WPdSi (space group Pnma)
functional: GGA-PBEsol
frequency of the lowest Γ-point optical mode (negative values denote imaginary frequencies): 70.03 cm⁻¹

C₁₆H₄Br₄N₄ (space group P-1), +3.6% equibiaxial strain in (100)
functional: r2SCAN+D3(BJ)
remark: doubtful
hole effective mass (harmonic mean over directions): 1.989 m_0

Ta₃Ni₄ (space group I4/mmm), biaxially strained by +1.6% in the (110) plane, cell otherwise fixed
functional: SevenNet-l3i5 (machine-learned potential)
E(ε) − E(0): 9.265 meV/atom
avg. in-plane stress (+ = tension): 6.606 GPa

Ba₂TcSe₄ (space group I4/mmm)
functional: SevenNet-l3i5 (machine-learned potential)
remark: doubtful: it relaxed to a cell whose proportions differ from the given one's by over 8%
frequency of the lowest Γ-point optical mode (negative values denote imaginary frequencies): -70.30 cm⁻¹

PbMgS₂ (space group I-42d)
functional: DFT-LDA
calculated lowest direct bandgap: 1.734 eV

bcc Fe (space group Im-3m)
functional: GGA-PBEsol
Debye temperature from elastic constants: 525.2 K
measured: Debye temperature 467 K (α, bulk)

PdCu₄Ag₂In₂ (space group C2/m)
functional: vdW-DF-C09
DOS near EF (about ±0.2 eV): 0.329 states/eV per atom

ordered In₀.₁₂₅Ga₀.₆₂₅Al₀.₂₅As (space group C2)
functional: HSE
shortest Ga–neighbor distance in the first coordination shell: 2.436 angstrom
maximum first-shell Ga–neighbour separation r_max: 2.488 angstrom

Cd₂Pb₃O₈ (space group C2/m)
functional: GGA-PBEsol
remark: doubtful: the gap is so narrow that the bands may be crossed or inverted
calculated band-gap energy: 0.09 eV

ZnCN2 (space group R-3m), +2% uniaxial strain along [1-100]
functional: r2SCAN+rVV10
unit cell dimension a: 3.265 angstrom
c lattice constant: 13.99 angstrom
ρ_calc: 4.123 g/cm³
mean nearest-neighbour distance: 1.461 angstrom
shortest N–neighbor distance in the first coordination shell: 1.229 angstrom
maximum first-shell N–neighbour separation r_max: 1.229 angstrom

RuCoAl (space group Cmcm)
functional: GGA-PBEsol
cell volume per atom: 12.5 A^3/atom

PtPdSe₃S (space group P-1), P-1 atomic arrangement with 42% mixed pairs
functional: r2SCAN+D3(BJ)
ΔEf: -0.36 eV atom⁻¹

BaP₂HfO₆ (space group R-3)
functional: r²SCAN
calculated band-gap energy: 3.07 eV

TlPdF₃ (space group Pm-3m)
functional: TM
DOS near EF (about ±0.2 eV): 0.297 states/eV per atom

ordered Mg₀.₂Cd₀.₄Zn₀.₄O (space group Cm)
functional: HISS
calculated lowest direct bandgap: 2.801 eV
hole effective mass (harmonic mean over directions): 0.860 m_0

ordered In₀.₅Al₀.₅Cl₃ (space group C2), ε_[100] = +0.5%, uniaxial
functional: HSE06+D3
maximum first-shell Al–neighbour separation r_max: 2.333 angstrom
average transverse strain: -0.126 %

post-perovskite magnesium metasilicate, -2% equibiaxial strain in (001)
functional: PET-OMAD-S (machine-learned potential)
cell volume per atom: 7.9 A^3/atom
measured: unstrained MgSiO3 (Pbca): volume 10.43 Å³/atom (diffraction)

ordered Rb₀.₅K₀.₅CuC₂ (space group P-4m2), external pressure of 6 GPa
functional: r²SCAN
calculated lowest direct bandgap: 1.595 eV

KP₆ (space group Pm-3m)
functional: HSE
remark: doubtful
DOS near EF (about ±0.2 eV): 0.182 states/eV per atom

Cd5Hg2STe6 (space group Cm), +2.4% biaxial strain in the (001) plane, other dimensions held
functional: HSE
calculated band-gap energy: 0.87 eV

ordered Cd₀.₇₅Zn₀.₂₅S₀.₇₅Se₀.₂₅ (space group P4/mmm)
functional: r²SCAN
calculated band-gap energy: 0.00 eV

LaHgGa (space group P6₃/mmc)
functional: PET-OMat-S (machine-learned potential)
remark: without LO-TO splitting
highest Γ-point phonon frequency: 163 cm⁻¹

C₉H₅N (space group P-1), +1.5% equibiaxial strain in (001)
functional: HSE06+D3(BJ)
electron effective mass m*: 1.90 m_0

YAl₃O₆ (space group R-3)
functional: GGA-PBEsol
electron effective mass m*: 0.42 m_0

Nb2MnIn (space group P4/mmm), -0.5% biaxial strain in the (001) plane
functional: r²SCAN
DOS near EF (about ±0.2 eV): 0.671 states/eV per atom
Fermi-surface average of vF: 4.015 10⁵ m/s
E(ε) − E(0): 1.012 meV/atom
avg. in-plane stress (+ = tension): -1.740 GPa

La₅CoPb₃ (space group P6₃/mcm)
functional: GGA-PBE
calculated lowest unoccupied minus highest occupied band energy on the Brillouin-zone sampling grid (can exceed the band gap, 0 if smaller than 0.1 eV): 0.00 eV

Cs₂ZrClBr₅ (space group I4mm)
functional: PET-MAD-S 1.6 (machine-learned potential)
cell volume per atom: 35.8 A^3/atom

Ba2FePbN6 (space group P4/mmm)
functional: GGA-PBEsol
ρ_calc: 7.059 g/cm³
mean nearest-neighbour distance: 2.142 angstrom
unit cell dimension a: 4.202 angstrom
c lattice constant: 8.283 angstrom
mean first-shell distance at the N site: 2.022 angstrom

montroydite (mercury monoxide) (space group Pnma)
functional: DFT-LDA
calculated band-gap energy: 1.02 eV
measured: band gap 2.19 eV (powder, photoconductivity)

Mn₂Ag₂AsS₆ (space group C2/m), without spin polarization
functional: r²SCAN
DOS near EF (about ±0.4 eV): 0.459 states/eV per atom

Ca₂MgO₃ (space group Immm)
functional: TM
ΔEf: -2.89 eV atom⁻¹

Pd₂Zn₃ (space group P-3m1)
functional: TM
remark: doubtful: the cell isn't fully relaxed
DOS near EF (about ±0.2 eV): 0.380 states/eV per atom